{"compound": "Ge3Si3N8", "space_group": "R3", "system": "-2.4% biaxial strain in the (10-10) plane", "method": "revPBE+D3(BJ)", "calculated bandgap [eV]": 3.31}
{"compound": "Fe2MnNi5", "space_group": "Pmmm", "method": "SevenNet-0 (machine-learned potential)", "G_VRH [GPa]": 50.78, "VRH Young's modulus [GPa]": 136.2, "ν_VRH": 0.341, "polycrystalline P-wave velocity [km/s]": 4.976, "polycrystalline shear wave velocity [km/s]": 2.442, "Debye temperature from elastic constants [K]": 364.7}
{"compound": "wurtzite AlSb", "system": "+1.5% shear deformation between [11-20] and [0001]", "measured": "unstrained AlSb (phase not stated): band gap = 1.6 eV (indirect, conduction minimum at X)", "method": "HSE06@PBE", "calculated bandgap [eV]": 1.50}
{"compound": "WMoSe4", "system": "sheet", "method": "DFT (PBE)", "lattice parameter a [Å]": 3.319, "length of lattice vector b [Å]": 5.749, "nearest-neighbor distance averaged over all atoms [Å]": 2.543, "vertical distance between the top and bottom atoms [Å]": 3.349, "shortest Mo nearest-neighbour distance [Å]": 2.542, "longest Mo bond length in the first coordination shell [Å]": 2.547}
{"compound": "In6PNAs4", "space_group": "Pmm2, #25", "system": "biaxially strained by +1.2% in the (001) plane", "method": "DFT (PBE)", "atomic volume [Å³ per atom]": 26.9}
{"compound": "Bi2Te3", "space_group": "R-3m, #166", "system": "biaxially strained by +2% in the (0001) plane", "method": "r²SCAN+rVV10", "strain energy per atom [meV per atom]": 5.534, "avg. in-plane stress (+ = tension) [GPa]": 1.250}
{"compound": "MgGeNAs", "space_group": "P3m1, #156", "system": "at the lattice parameters of MgGeNSb", "method": "MACE-MPA-0 (machine-learned potential)", "softest optical mode frequency at q = 0 (negative if unstable) [cm⁻¹]": 135.4}
{"compound": "InGa2B2N5", "space_group": "I-4m2", "method": "DFT (PBEsol)", "D_calc [g/cm³]": 6.010, "nearest-neighbor distance averaged over all atoms [Å]": 1.782, "lattice parameter a [Å]": 2.925, "c [Å]": 22.34, "average distance from the N site to the atoms in its nearest-neighbour shell [Å]": 1.789}
{"compound": "CaSnZr2O6", "space_group": "Pmm2, #25", "method": "MACE-MPA-0 (machine-learned potential)", "remark": "doubtful: it relaxed to a cell whose proportions differ from the given one's by over 8%", "softest optical mode frequency at q = 0 (negative if unstable) [cm⁻¹]": 66.12}
{"compound": "Ga2AlBAs4", "space_group": "Pm, #6", "system": "ε_[100] = -0.75%, uniaxial", "method": "DFT (PBE)", "effective mass of electrons [m0]": 0.20}
{"compound": "InF3", "space_group": "Pm-3m, #221", "system": "-3% biaxial (110) strain at constant perpendicular cell length", "measured": "unstrained InF3 (R-3c): band gap = 8.2 eV", "method": "GW (G₀W₀@PBE)", "calculated minimum vertical band gap [eV]": 8.318}
{"compound": "CoNi3Si8", "space_group": "Cmmm", "system": "+1.5% uniaxial strain along [010]", "method": "DFT (PBEsol)", "longest Co bond length in the first coordination shell [Å]": 2.302, "mean strain normal to the load axis [%]": -0.516}
{"compound": "SiSSe", "space_group": "P3m1, #156", "method": "PET-MAD-S 1.6+D3(BJ) (machine-learned potential)", "atomic volume [Å³ per atom]": 19.6}
{"compound": "rock salt TaC", "space_group": "Fm-3m, #225", "method": "DFT (PBEsol)", "N(E) within ~0.2 eV of EF [states/eV per atom]": 0.308, "mean magnitude of the group velocity on the Fermi surface [10⁵ m/s]": 9.814}
{"compound": "ordered Cs0.5Na0.5NbO3", "space_group": "P4/mmm, #123", "method": "MACE-MPA-0 (machine-learned potential)", "G_VRH [GPa]": 94.34, "VRH Young's modulus [GPa]": 236.8, "C11 [GPa]": 290.3, "C12 [GPa]": 114.2, "C13 [GPa]": 78.49, "C33 [GPa]": 326.0}
{"compound": "ordered SnZr0.5Ti0.5O3", "space_group": "P4/mmm, #123", "method": "PET-OMAD-S (machine-learned potential)", "atomic volume [Å³ per atom]": 13.0}
{"compound": "KAlSiO4", "space_group": "P31c", "system": "-3% biaxial strain in the (0001) plane", "method": "DFT (PBEsol)", "out-of-plane strain normal to (0001) [%]": 1.040}
{"compound": "Ni2GeSi", "space_group": "P21/m", "system": "-0.8% biaxial strain in the (100) plane", "method": "DFT (PBEsol)", "remark": "doubtful", "strain energy per atom [meV per atom]": 1.123}
{"compound": "Cr2Se3", "space_group": "R-3, #148", "system": "ε_[0001] = +2.25%, uniaxial", "method": "DFT-LDA", "remark": "doubtful: so small a gap may close between the k-points", "calculated bandgap [eV]": 0.04}
{"compound": "RbBa4Sb3O", "space_group": "I4/mcm", "method": "DFT (PBEsol)", "formation energy per atom [eV/atom]": -1.45}
{"compound": "w-InN", "measured": "InN (F-43m): highest zone-centre phonon = 457 cm⁻¹ (film, Raman scattering)", "method": "r2SCAN meta-GGA", "remark": "without LO-TO splitting", "maximum zone-center phonon frequency (no LO-TO splitting) [cm⁻¹]": 573}
{"compound": "Ir2AgCuAl12", "space_group": "P3m1, #156", "system": "15 GPa", "method": "WC", "N(E) within ~0.4 eV of EF [states/eV per atom]": 0.323}
{"compound": "ZrHfO4", "space_group": "C2", "method": "DFT-LDA", "remark": "doubtful: it includes the strain energy of another functional's geometry", "formation energy per atom [eV/atom]": -3.40}
{"compound": "ZrHf3Si8", "space_group": "Amm2", "method": "DFT (PBE)", "N(E) within ~0.4 eV of EF [states/eV per atom]": 0.250}